According to PBE, Ir2B [Fm-3m] has a volume of 13 Å3/atom.
At the PET-OMAD-S (machine-learned potential) level, AuCuSn [I4/mmm] shows a volume of 18 Å3/atom.
At the r2SCAN level, C15 W2Zr shows a volume of 19 Å3/atom. In experiments on it, the volume is 18.40 Å³/atom (diffraction).
According to Tersoff (force field), zinc-blende gallium monoarsenide [F-43m] (+4.5% biaxial strain parallel to (001)) has a volume of 24 Å3/atom. In the lab, unstrained GaAs (F-43m) shows a volume of 22.59 Å³/atom (diffraction).
At the SCAN level, ordered ZnS0.5Te0.5 [P3m1] shows a volume of 24 Å3/atom.
At the SevenNet-0 (machine-learned potential) level, CHfN3Ti3 [P4mm] shows a volume of 10 Å3/atom.
At the GFN1-xTB (tight binding) level, Nb [Im-3m] (at 3 GPa) shows a volume of 19 Å3/atom. In experiments on Nb (Im-3m) at ambient pressure, the volume is 18.07 Å³/atom (diffraction).
At the PBEsol level, Cd4Te3Se [Cm] shows a volume of 33 Å3/atom.
At the PBEsol level, NbTi [Pm-3m] shows a volume of 17 Å3/atom.
At the r2SCAN level, tetragonal thallium indium selenide [I4/mcm] shows a volume of 29 Å3/atom. As measured, it has a volume of 27.77 Å³/atom (diffraction).
At the PBEsol level, Mo2NbW [Cmmm] shows a volume of 16 Å3/atom.
At the AM05 level, RuPtAgGa [F-43m] shows a volume of 15 Å3/atom.
According to CHGNet 0.3.0 (machine-learned potential), hcp zirconium (+1% biaxial strain parallel to (0001)) has a volume of 24 Å3/atom. Experimentally, unstrained Zr (P63/mmc) has a volume of 23.28 Å³/atom (diffraction).
At the LDA level, Rh [Fm-3m] (at 20 GPa) shows a volume of 13 Å3/atom. In the lab, Rh (Fm-3m) at ambient pressure shows a volume of 13.75 Å³/atom (diffraction).
According to LDA, B11 ZrAg [P4/nmm] (+3.6% uniaxial strain along [110]) has a volume of 19 Å3/atom. Experiment gives unstrained ZrAg (P4/nmm) a volume of 19.85 Å³/atom (diffraction).
According to LDA, cristobalite-type boron orthophosphate [I-4] has a volume of 10 Å3/atom. Experiment gives it a volume of 10.38 Å³/atom (diffraction).